When LuCuO2 (R-3m) is calculated with DFT (r2SCAN), the density is 7.76 g/cm³, the energy above competing phases is 31 meV/atom and the cohesive energy is 6.05 eV/atom.
We ran r2SCAN+U on KBaMo2O6 (I-4m2) and found that its computed least direct gap is 1.15 eV.
When Ba2NdTaO6 (C2/m, no. 12) is calculated with DFT (r2SCAN), the energy of formation is -3.38 eV per atom.
When Rb3Fe2Cl9 (P6_3mc, no. 186) is calculated with r2SCAN+U+rVV10, the energy of formation is -1.63 eV per atom.
When KPd2P (P4/nmm, no. 129) is calculated with DFT (r2SCAN), the energy of formation is -0.38 eV per atom.
We ran DFT (r2SCAN) on Li5FeN3 (C2/m) and found that its largest atomic moment is 2.48 μB, its magnetisation is 0.00 T and its lead of parallel spins over the best other order is -190 meV per magnetic atom.
We ran DFT (r2SCAN) on ZnFeCrO4 (P-4m2, no. 115) and found that its energy of formation is -1.96 eV per atom.
When GdCo3B (Pm-3m, no. 221) is calculated with DFT (r2SCAN), the net moment is 1.17 μB per atom.
When Sr2FeRhO6 (I4/mmm, no. 139) is calculated with r2SCAN+U, the density is 5.91 g/cm³ and the energy above competing phases is 8 meV/atom.
When MgCd2WO6 (R3, no. 146) is calculated with the Bethe-Salpeter equation (on r2SCAN's bands), the binding energy of the lowest singlet exciton by the Bethe-Salpeter equation is 0.937 eV, the height of the first bright exciton above the lowest singlet is 250 meV, the total oscillator strength of the first bright exciton is 1.03 per nm³, the best-polarised oscillator strength of the first bright exciton is 1.5 per nm³ and the height of the lowest singlet exciton above the lowest triplet is 249.1 meV.
When FeRhSb4 (P2/m) is calculated with DFT (r2SCAN), the net moment is 0.00 μB per atom.
When LiFe2F6 (C2, no. 5) is calculated with r2SCAN+U, the largest atomic moment is 4.09 μB, the magnetisation is 0.12 T and the lead of parallel spins over the best other order is -51 meV per magnetic atom.
We ran hybrid DFT (HSE06) on LaLuTa2O8 (C2) and found that its computed band gap is 5.67 eV.
When CsPbBi (C222_1, no. 20) is calculated with HSE06 with spin-orbit coupling, the computed band gap is 0.93 eV.
When YIn3Cl6 (P21) (gap: G0W0, wavelength: 589, thickness: 500) is calculated with r2SCAN+rVV10 with independent particles and G0W0's gap, where absorption reaches 1 per μm, the photon energy at which absorption reaches 1 per μm is 4.73 eV.
When CsTmCdTe3 (Cmcm, no. 63) is calculated with hybrid DFT (HSE06) (remark: 4f levels left out), the computed band gap is 2.27 eV. Experiment gives it a band gap of 2.01 eV (orthorhombic).
We ran PBE+U on LiFePO4 (Cmcm) and found that its largest atomic moment is 3.43 μB, its magnetisation is 0.00 T and its lead of parallel spins over the best other order is -5 meV per magnetic atom. As measured, LiFePO4 (olivine, orthorhombic, Pnma) has an ordered moment of 4.09 μB (for Fe, quoted from earlier work). As measured, LiFePO4 (orthorhombic olivine, Pnma) has a saturation moment per atom of 0.6286 μB (single crystal, in a saturating field, 5 K, pulsed-field magnetization).
When RbFe2Cl2F5 (I4/mmm, no. 139) is calculated with r2SCAN+rVV10, the net moment is 0.00 μB per atom.
We ran DFT (PBE) on Zr5GaSb2 (I4/mcm) and found that its volume is 21.5 Å³ per atom.
When TlBaSnSbTe5 (Cmc21) is calculated with r2SCAN+rVV10, the net moment is 0.00 μB per atom.
When Sb2Te2Se (R3m, no. 160) is calculated with r2SCAN+D4, the density is 6.19 g/cm³ and the energy above competing phases is 30 meV/atom.
When AgTe3 (Im-3m, no. 229) is calculated with DFT (r2SCAN), the density is 7.13 g/cm³, the energy above competing phases is 27 meV/atom, the cohesive energy is 2.43 eV/atom and the states at Fermi level is 0.64 per eV per atom.
We ran hybrid DFT (HSE06) on Hf(SeO3)2 (P21/c) and found that its volume is 16.3 Å³ per atom.
When KPtTl (P4/nmm, no. 129) is calculated with DFT (r2SCAN), the density is 8.50 g/cm³, the cohesive energy is 3.10 eV/atom and the states at Fermi level is 0.25 per eV per atom.
We ran DFT (r2SCAN) on Ba2SiP4 (I-42d, no. 122) and found that its net moment is 0.00 μB per atom.
When NiRuCl6 (R-3, no. 148) is calculated with r2SCAN+U, the density is 3.73 g/cm³ and the energy above competing phases is 92 meV/atom.
We ran DFT (r2SCAN) on Sm2Mo2C3 (C2/m, no. 12) and found that its energy of formation is -0.35 eV per atom.
When Na4SnSe4 (P-42m, no. 111) is calculated with r2SCAN+rVV10, the net moment is 0.00 μB per atom.
When LuPb2 (I4/mmm, no. 139) is calculated with DFT (r2SCAN), the volume is 27.9 Å³ per atom. Experiment gives it a volume of 30.03 Å³/atom (diffraction).
When TlSeO3F (P-1) is calculated with r2SCAN+rVV10, the volume is 16.9 Å³ per atom.
When BiTaO4 (C2/c, no. 15) is calculated with DFT (r2SCAN), the density is 9.53 g/cm³, the energy above competing phases is 40 meV/atom and the cohesive energy is 5.99 eV/atom. Experimentally, BiTaO4 (phase not stated) has a density of 9.149 g/cm³ (from XRD lattice parameters).
When AgMnF3 (Cmcm) (gap: HSE06, wavelength: 589, thickness: 500) is calculated with r2SCAN+U with independent particles and HSE06's gap, at long wavelengths, the long-wave refractive index by independent particles is 1.66 and the long-wave birefringence by independent particles is 0.034.